InAlP2 (space group P3m1, No. 156), -0.5% biaxial strain in the (0001) plane by HSE06@PBE -> theoretical VBM–CBM gap 2.05 eV; vs lab value: In0.5Al0.5P (zincblende random alloy, F-43m): smallest direct gap = 2.6 eV (film, low-temperature optical absorption)
Cd2STe (space group P3m1, No. 156) by r²SCAN0 -> theoretical VBM–CBM gap 1.87 eV
MgCN2 (space group R-3m, No. 166) by DFT (PBE) (remark: without LO-TO splitting) -> highest phonon wavenumber at q = 0 (without LO–TO splitting) 2120 cm^-1
TiO2(B) by SCAN (remark: doubtful: it includes the strain energy of another functional's geometry) -> formation energy per atom -3.39 eV per atom; vs lab value: TiO2 (tetragonal (γ)): formation enthalpy = -944 kJ/mol, or -3.26 eV/atom (298 K)
InAl2 (space group P-3m1, No. 164) by DFT (PBE) (remark: without LO-TO splitting) -> highest phonon wavenumber at q = 0 (without LO–TO splitting) 244 cm^-1
VHfSi2 (space group Pmmm) by DFT (PBE) -> formation energy per atom -0.32 eV per atom
fluorite-type NiSi2, -1% biaxial strain in the (001) plane by DFT (PBEsol) -> atomic volume 13.0 Å^3/atom; vs lab value: unstrained NiSi2 (Fm-3m): volume = 13.17 Å³/atom (diffraction)
fluorite-type CoSi2 (space group Fm-3m, No. 225) by DFT (r2SCAN) (remark: without LO-TO splitting) -> highest phonon wavenumber at q = 0 (without LO–TO splitting) 348 cm^-1
Rb2PbO3 (space group Cmcm, No. 63), +0.8% uniaxial strain along [100] by DFT (PBEsol) -> atomic volume 20.3 Å^3/atom; vs lab value: unstrained Rb2PbO3 (Cmc21): volume = 20.34 Å³/atom (diffraction)
B2 PdAl (space group Pm-3m), -1% biaxial strain in the (110) plane by MACE-MPA-0 (machine-learned potential) -> frequency of the lowest Γ-point optical mode (negative values denote imaginary frequencies) 206.1 cm^-1
LiSbSe2, sheet, -1% biaxial strain in its plane by DFT (PBEsol) -> avg. NN distance r_NN 2.659 angstrom, thickness d from the bottommost to the topmost atom 8.771 angstrom, minimum first-shell distance around Se 2.513 angstrom, d_max from Se to its first coordination shell 2.949 angstrom
Pb2ZrTiO6 (space group P4mm, No. 99) by hybrid DFT (HSE06) -> theoretical lowest direct band-gap energy E_dir 3.919 eV